Simulation summary

Dy2O3 (Ia-3)
functional: vdW-DF-cx
V/N: 14.8 Å3/atom
experiment: volume = 15.01 Å³/atom (diffraction)

calomel (mercury(I) chloride)
functional: revTPSS
V/N: 28.8 Å3/atom
experiment: volume = 27.35 Å³/atom (diffraction)

Li2In2GeS6 (Cc)
functional: rVV10
V/N: 23.0 Å3/atom
experiment: volume = 22.29 Å³/atom (296 K, diffraction)

Fe2P-type Pt2Ge
functional: optB88-vdW
V/N: 15.9 Å3/atom

bcc vanadium
functional: rev-vdW-DF2
V/N: 13.2 Å3/atom
experiment: volume = 13.86 Å³/atom (diffraction)

Dy2S3 (Pnma)
functional: vdW-DF2
V/N: 23.2 Å3/atom
experiment: volume = 21.40 Å³/atom (diffraction)

copper aluminate spinel
functional: DFT-LDA
V/N: 9.1 Å3/atom
experiment: volume = 9.33 Å³/atom (diffraction)

TiOBr (titanium oxybromide) (Pmmn, #59)
functional: r2SCAN0
V/N: 19.4 Å3/atom
experiment: volume = 18.77 Å³/atom (diffraction)

NaIn(TeO3)2 (Pbca, #61)
functional: B3LYP
V/N: 15.9 Å3/atom
experiment: volume = 14.96 Å³/atom (298 K, diffraction)

Mo2C (dimolybdenum carbide) (Pbcn, #60)
functional: rev-vdW-DF2
V/N: 12.4 Å3/atom

zinc-blende magnesium sulphide
functional: HSE06+D3
V/N: 21.9 Å3/atom
experiment: MgS (Fm-3m): volume = 17.61 Å³/atom (diffraction)

Cr3C2 (Pnma)
functional: r2SCAN-L
V/N: 8.7 Å3/atom
experiment: volume = 8.98 Å³/atom (diffraction)

ScAg2 (I4/mmm, #139)
functional: revPBE+D3
V/N: 17.8 Å3/atom

Fe2CoGa (F-43m)
functional: optB88-vdW
V/N: 11.7 Å3/atom
experiment: Fe2CoGa (Fm-3m): volume = 11.99 Å³/atom (diffraction)

Sr(NO3)2 (strontium nitrate) (Pa-3, #205)
functional: MS2
V/N: 13.2 Å3/atom
experiment: volume = 13.23 Å³/atom (diffraction)

CeMoO4Cl (Pc, #7)
functional: HSE06+D3
remark: D3 may have made this false
V/N: 15.3 Å3/atom
experiment: volume = 15.71 Å³/atom (297 K, diffraction)

monoclinic zirconium dioxide (P21/c, #14)
functional: rev-vdW-DF2
V/N: 11.8 Å3/atom
experiment: volume = 11.72 Å³/atom (diffraction)

chalcopyrite cadmium tin phosphide
functional: MS2
V/N: 25.7 Å3/atom

NaOsO3 (Pnma, #62)
functional: AM05
V/N: 10.8 Å3/atom

CsGeB3O7 (Pna21, #33)
functional: revTPSS
V/N: 14.3 Å3/atom
experiment: volume = 13.69 Å³/atom (293 K, diffraction)

Ni2TiIn (Fm-3m, #225)
functional: r2SCAN0
V/N: 13.7 Å3/atom

BaLa2In2Se7 (Pbam, #55)
functional: BLYP
V/N: 30.5 Å3/atom

W5Si3-type Cr5Si3
functional: vdW-DF2
V/N: 12.4 Å3/atom
experiment: volume = 12.18 Å³/atom (diffraction)

D023 hafnium trialuminide
functional: RPBE
V/N: 17.6 Å3/atom